Formula, Space group, System, Functional, Result, lab value
Na₄P₂S₆, C2/m, -, r2SCAN+rVV10, theoretical density 2.17 g/cm³; decomposition energy ΔEd (compound minus competing phases) -46 meV per atom; cohesion energy 3.52 eV/atom, -
Rb₂LiInI₆, Fm3̄m, -, r2SCAN+rVV10, atomic volume 40 A^3/atom, -
LaInI₄, C2/m, -, DFT-HSE06, computed direct gap Eg^dir 2.21 eV, -
PtGaAl, F-43m, "wavelength: 633, thickness: 10", DFT-PBEsol, "volume-normalized absorption cross-section of a small spherical particle in water, averaged over λ = 400–700 nm 34.6 μm² per μm³; volume-normalized absorption cross-section of a small spherical particle in water, averaged over λ = 700–1350 nm 1.6 μm² per μm³; ⟨ε2^inter⟩ (λ = 800–2500 nm) 21.8", -
Li₂Mo₃Ir₁₅, R3̄m, -, DFT-PBEsol, theoretical density 19.00 g/cm³; density of states at the Fermi level 0.73 per eV per atom, -
HfSb₂, P4/nmm, -, DFT-PBEsol, clean-limit coherence length 487 nm; twice the first moment of the Eliashberg function α²F(ω) 90 meV²; spread of SC gap Δ(k) over the FS 57 %; London penetration depth λL in the clean limit 56 nm; logarithmically averaged phonon energy ħω_log 10.8 meV, -
HfNiP, Pnma, -, DFT-r2SCAN, width of the spectral range with hyperbolic behavior 0.00 eV; metric chroma (C*) 5; L* value 75; a* 2; b* (yellowness/blueness) 5; plasma energy (minimum over polarisation directions) 2.35 eV, -
BiNbS2, P-6m2, -, "r2SCAN+rVV10, from the Fermi surface", direction-averaged plasma frequency 5.25 eV, -
KPd2Se3, R-3m, -, optB86b-vdW, atomic volume 25 A^3/atom, -
monoclinic AlNbO₄, -, -, r2SCAN+rVV10, theoretical density 4.35 g/cm³; decomposition energy ΔEd (compound minus competing phases) 6 meV per atom; cohesion energy 6.78 eV/atom, -
Li₄Sr₃Ge₂N₆, C2/m, -, TASK, computed bandgap 3.7 eV, -
Mg₃BN₃, P4/mmm, -, r2SCAN+rVV10, magnetic moment per atom 0.0 μB/atom, -
CuAs2Cl, R3m, -, DD-r2SCANH with spin-orbit coupling, Eg^dir − Eg (DD-r2SCANH) 0.23 eV, -
LiMgRh₃Cd, P6̄, -, DFT-PBE, formation enthalpy -0.2 eV/atom, -
GaSiS, R-3m, -, r2SCAN+rVV10, effective hole mass mh* along the direction of largest mass 0.69 m0; VB1–VB2 splitting at the VBM 0.04 eV; smallest vertical gap to the next band up among states near the conduction band edge 0.89 eV; minimum VB1–VB2 splitting over states near the VBM 0.00 eV; mean conduction-band effective mass parallel to the layers 0.21 m0, -
TlBr₃, R3̄m, -, r2SCAN+rVV10, theoretical density 6.00 g/cm³; decomposition energy ΔEd (compound minus competing phases) 91 meV per atom; cohesion energy 2.18 eV/atom, -
β-Si₃N₄, -, -, DFT-r2SCAN, effective hole mass mh* along the direction of largest mass 1.85 m0; VB1–VB2 splitting at the VBM 1.17 eV; smallest vertical gap to the next band up among states near the conduction band edge 0.20 eV; minimum VB1–VB2 splitting over states near the VBM 0.52 eV, -
PTeI, P3m1, -, optB86b-vdW, magnetic moment per atom 0.0 μB/atom, -
antiperovskite Fe₃NiN, -, -, DFT-r2SCAN, formation enthalpy -0.1 eV/atom, -
TlY(TeO₃)₂, P2₁/c, -, DFT-r2SCAN, magnetic moment per atom 0.0 μB/atom, -
Cu₂ZrCl₆, P1̄, -, DFT-HSE06, computed bandgap 2.8 eV, -
RbK₃TiS₄, R3m, -, DFT-HSE06, computed bandgap 3.7 eV, -
Cd7Te6Br2, P-4m2, -, r2SCAN+rVV10, magnetic moment per atom 0.0 μB/atom, -
Ag2BaSnSe4, I222, -, DFT-HSE06, computed bandgap 0.9 eV, "band gap 1.42 eV (298 K, diffuse reflectance)"
LiCu₂VO₄, P4̄2m, -, DFT-r2SCAN, magnetic moment per atom 0.0 μB/atom, -
Mg2SnCl6, P-31m, -, DFT-r2SCAN, ion-clamped dielectric constant (r²SCAN) 3.27, -
Si(OH)₂F₂, P2₁/c, -, DFT-r2SCAN, magnetic moment per atom 0.0 μB/atom, -
Ti2AlC MAX phase, P63/mmc, "wavelength: 450, thickness: 10", DFT-PBE, plasma energy (minimum over polarisation directions) 2.08 eV; reflectance R at λ = 450 nm 47 %; Q_LSP (−ε′/ε″) at 450 nm 0.00; L* value 74; a* -4; b* (yellowness/blueness) 0.00, -
Sc₂TiSb₃, R3̄m, -, DFT-PBE, magnetic moment per atom 0.0 μB/atom, -
RbNaHfO3, Cmcm, -, DFT-r2SCAN, static dielectric constant ε0 8, -
AlPS4, I222, -, r2SCAN+rVV10, theoretical density 2.11 g/cm³; decomposition energy ΔEd (compound minus competing phases) 10 meV per atom; cohesion energy 3.94 eV/atom, -
ScPtAs, F-43m, -, HSE06 with spin-orbit coupling, "Eg (HSE06+SOC) 0.23 eV; signed inversion gap at the HSE06 level (positive if normal, negative if inverted) -0.68 eV", -